DFT results

- In4GaAs5 (space group I-4), on the lattice of In4GaP5: HSE calculated energy band gap 1.2 eV [expt.: Ga0.2In0.8As (alloy, F-43m): band gap 0.51 eV (film, 300 K, direct, epitaxial single crystal on (100) GaAs, n = 1e17 to 1e18 cm-3, electroreflectance)]
- Sr2Al3Ge (space group R-3m), on the lattice of Sr2Al3Sn: HSE12s calculated energy band gap 0.0 eV
- BaAgSi (space group P63/mmc): HSE12s+SOC calculated energy band gap 0.0 eV
- CaMg5As4 (space group P-3m1), -4.5% biaxial strain in the (10-10) plane, other dimensions held: HSE calculated energy band gap 1.4 eV
- Ca6S5Se (space group C2/m), -3% uniaxial strain along [100]: GW (G₀W₀@PBEsol) calculated energy band gap 3.7 eV
- KYLuF7 (space group Amm2): HSE12 calculated energy band gap 9.2 eV
- MgAu2F8 (space group C2/m): PBE0 calculated energy band gap 4.4 eV
- GaAl3As4 (space group P-3m1): GGA-PBEsol calculated energy band gap 0.0 eV [expt.: Ga0.25Al0.75As (alloy, F-43m): band gap 2.0 eV (300 K, indirect, Schottky barrier photoresponse)]
- rock salt LaO, -3% biaxial strain in the (001) plane: HSE calculated energy band gap 0.0 eV [expt.: unstrained LaO (NaCl type, Fm-3m): band gap 0 eV (metallic, no gap)]
- trirutile MgTa2O6, +1.6% uniaxial strain along [110], other dimensions held: GLLB-SC calculated energy band gap 5.3 eV [expt.: MgTa2O6 (P42/mnm): optical gap 4.28 eV (at an unstated temperature, from the absorption edge in transmission, on a single crystal)]
- Ag2HgGeSe2Te2 (space group Fmm2), -3% uniaxial strain along [100]: HSE calculated energy band gap 0.2 eV
- MnSbO2I (space group P2_1/m): r2SCAN0 (remark: not the ground state) calculated energy band gap 3.8 eV
- RuCuP (space group F-43m): HSE12 calculated energy band gap 0.0 eV
- NaLaAuBi (space group F-43m): MGGAC calculated energy band gap 0.4 eV
- Si6CSn2Ge3 (space group C2), -0.8% biaxial strain in the (001) plane: HISS calculated energy band gap 0.7 eV
- Al4SeS3H4 (space group P1): HSE06+D3(BJ) calculated energy band gap 2.7 eV
- CsY2TlSe4 (space group P-6m2), -0.5% uniaxial strain along [0001]: M06-SX calculated energy band gap 2.5 eV
- C2BiO3 (space group C2/m): TASK calculated energy band gap 3.0 eV
- antifluorite Li2O, -1.5% biaxial strain in the (110) plane: DD-r2SCANH calculated energy band gap 8.6 eV [expt.: unstrained Li2O (Fm-3m): band gap 8.0 eV (single crystal)]
- MgAl2O4 spinel (space group Fd-3m): B1WC calculated energy band gap 7.0 eV
- Pb2SnSSe2 (space group P-3m1), +2% biaxial strain in the (10-10) plane: HISS calculated energy band gap 0.3 eV
- MnPtF6 (space group R-3), +3% uniaxial strain along [11-20]: AM05 calculated energy band gap 1.5 eV
- SrAl4S7 (space group C2/c), -2% uniaxial strain along [010]: GLLB-SC calculated energy band gap 5.2 eV
- CsRbCl2 (space group P4/mmm): SCAN+rVV10 calculated energy band gap 6.0 eV
- Hf6NiGa2 (space group P-62m): WC calculated energy band gap 0.0 eV
- In2SeS (space group Cm): r2SCAN+D4 calculated energy band gap 1.5 eV
- Ba4N2HI (space group R-3m), +2.25% uniaxial strain along [0001], other dimensions held: TASK calculated energy band gap 2.2 eV
- Nb2Cr3Mo (space group R-3m), +0.5% biaxial strain in the (0001) plane: rev-vdW-DF2 calculated energy band gap 0.0 eV
- Ca2AuAs (space group R3m): r2SCAN+D3(BJ) calculated energy band gap 0.4 eV
- SrAg2SiSSe3 (space group P1): evGW@r2SCAN calculated energy band gap 1.5 eV
- NaAu2AlF6 (space group R-3), on the lattice of NaAg2AlF6: r²SCAN calculated energy band gap 1.0 eV
- Hg2ZnSeTe2 (space group Imm2): HSE calculated energy band gap 0.4 eV